CoRuAu₂ (I4̄m2, No. 119); HSE06; energy of formation 0.14 eV/atom
VB3 (R-3m); TM; energy of formation -0.41 eV/atom
ZnGa2STe2Se (P1); r²SCAN; energy of formation -0.62 eV/atom
CdMg₄S₂Se₃ (R3m, No. 160); r2SCAN+rVV10; energy of formation -1.38 eV/atom
KAuC₂ (P4₂/mmc, No. 131); SevenNet-0 (machine-learned potential); energy of formation 0.12 eV/atom
HfMo₂Si₆ (C222, No. 21); PBEsol; energy of formation -0.56 eV/atom
PdRh₂Al₃ (P3̄m1, No. 164); PET-OMAD-S (machine-learned potential); energy of formation -0.99 eV/atom
RbICl2 (P63/mmc); r2SCAN+D3(BJ); energy of formation -1.36 eV/atom; vs measured: RbICl2 (Pnma): formation enthalpy = -491.3 kJ/mol, or -1.273 eV/atom (powder, reaction calorimetry with aqueous silver nitrate)
MgP₂O₆ (C2/m, No. 12); HSE06; energy of formation -2.26 eV/atom
LaCuSn (P6₃mc, No. 186); r²SCAN; energy of formation -0.67 eV/atom
Zn₂Si₂P₂SbAs (C2, No. 5); HSE06; energy of formation -0.23 eV/atom
Ga₄PAsSb₂ (Pmm2, No. 25); r2SCAN+D3(BJ); energy of formation -0.30 eV/atom
infinite-layer CaCuO₂; MACE-MPA-0 (machine-learned potential); energy of formation -1.92 eV/atom
Ba₂S₃ (Cmc2₁, No. 36); WC; energy of formation -1.65 eV/atom
LiRhS2 (P-3m1); PET-OMAD-S (machine-learned potential); energy of formation -0.87 eV/atom
InGaB₂As₃Sb (Cm, No. 8); r2SCAN+SOC (remark: doubtful: it includes the strain energy of another functional's geometry); energy of formation 0.04 eV/atom
HfZrMo₂Si₂ (I4mm, No. 107); HSE06; energy of formation -0.68 eV/atom
CaO2 (Cmcm); SevenNet-l3i5 (machine-learned potential); energy of formation -1.93 eV/atom; vs measured: CaO2 (I4/mmm): formation enthalpy = -661 kJ/mol, or -2.28 eV/atom (298 K)
La₃InS (Pm3̄m, No. 221); HSE06; energy of formation -1.10 eV/atom
PbGe2 (I41/amd); r²SCAN; energy of formation 0.20 eV/atom
Pd₂Al (C2/m, No. 12); N12; energy of formation -0.69 eV/atom
Zr₂MoPd (P4/mmm, No. 123); LDA; energy of formation -0.44 eV/atom
Cu₂Te₂Se (R3̄m, No. 166); HSE06; energy of formation 0.00 eV/atom
SrCd2Al3 (P6/mmm); PBEsol; energy of formation -0.13 eV/atom